Calculated properties

compound & space group & method & remark & heat of formation [eV per atom] & observed \\
\hline
KTP-type TlTiO(PO4) & - & B3LYP & - & -2.57 & - \\
lillianite (Pb3Bi2S6) & - & vdW-DF-cx & - & -0.50 & - \\
Na2SO3 & P-3 & rev-vdW-DF2 & - & -1.77 & formation enthalpy -261.2 kcal/mol (291 K) \\
alpha-TiPd & - & rev-vdW-DF2 & - & -0.56 & - \\
CsCl-type TiFe & - & MACE-MPA-0 (a learned potential that was trained on PBE), at its own relaxed structure and not DFT's & - & -0.41 & formation enthalpy -45 kJ/mol (298 K, solution calorimetry in liquid Al) \\
Bi2Ga4O9 & #55 & HSE06+D3 & - & -1.76 & - \\
wurtzite-stannite Cu2CdSiS4 & - & SCAN & - & -0.63 & - \\
LaOBr & #129 & revPBE & it relaxed far from the starting structure & -2.90 & - \\
GdPt2 & #227 & r2SCAN & - & -1.13 & formation enthalpy -299.9 kJ/mol (powder, direct synthesis calorimetry) \\
K2SiO3 & #14 & HSE06 & it relaxed far from the starting structure & -2.40 & K2SiO3 (phase not stated): formation enthalpy -372.5 kcal/mol (298 K, crystalline, from the elements) \\
Heusler Rh2CuSn & #225 & vdW-DF-cx & - & -0.35 & - \\
antifluorite Na2Se & #225 & optB88-vdW & - & -1.16 & formation enthalpy -343 kJ/mol (reaction calorimetry in liquid ammonia) \\
Tl2Te & #15 & r²SCAN+D3 & - & -0.35 & formation enthalpy -92 kJ/mol (298 K) \\
FeI2 & P-3m1 & r²SCAN, corrected for spin-orbit coupling & - & -0.26 & formation enthalpy -113 kJ/mol (298 K) \\
KV2O4(IO3)3 & #46 & r²SCAN+rVV10, corrected for spin-orbit coupling & - & -1.30 & - \\
YCd4O(BO3)3 & #8 & optB86b-vdW & - & -2.16 & - \\
lawsonite (CaAl2Si2O7(OH)2·H2O) & #63 & revTPSS & - & -2.35 & formation enthalpy -4846 kJ/mol for CaAl2Si2O7(OH)2(H2O), or -2.6432 eV/atom (lawsonite, 298 K) \\
NaBrO3 & #198 & r²SCANh & - & -0.58 & formation enthalpy -334.1 kJ/mol (298.15 K, National Bureau of Standards evaluation of thermochemical measurements) \\
sigma-Ta2Al & #136 & r²SCAN+D4 & - & -0.30 & formation enthalpy -0.118 eV/atom (298 K, Knudsen effusion mass spectrometry) \\
RbAg2SbS4 & #154 & r²SCAN+rVV10 & - & -0.48 & - \\
CsSmGeSe4 & P212121 & optB88-vdW & - & -1.21 & - \\
CdCl2-type NiI2 & #166 & HSE06, corrected for spin-orbit coupling & - & -0.61 & formation enthalpy -22.4 kcal/mol (298 K) \\
CsCuS6 & #2 & PBE0 & - & -0.39 & - \\
C15 YFe2 & - & revPBE+D3 & - & -0.10 & - \\
CaGeO3 perovskite & #62 & r²SCAN+D4 & - & -2.52 & CaGeO3 (P-1): formation enthalpy -1280 kJ/mol (298 K, thermochemical tables) \\
beta-FeSO4 & - & r2SCAN & - & -1.44 & FeSO4 (phase not stated): formation enthalpy -928.4 kJ/mol (298 K) \\
C15 LaPt2 & - & vdW-DF3-opt2 & - & -1.10 & - \\
VAu2 & #63 & PBE & - & -0.04 & - \\
Ta5Ge3 & #140 & r²SCAN0 & - & -0.55 & - \\
CsCl-type YAg & - & MS2 & - & -0.33 & formation enthalpy -0.278 eV/atom \\
Ba2YInSe5 & #36 & r²SCAN0 & - & -2.05 & - \\
GaCl3 & C2/m & revPBE & it relaxed far from the starting structure & -1.14 & formation enthalpy -525 kJ/mol (298 K, thermochemical tables) \\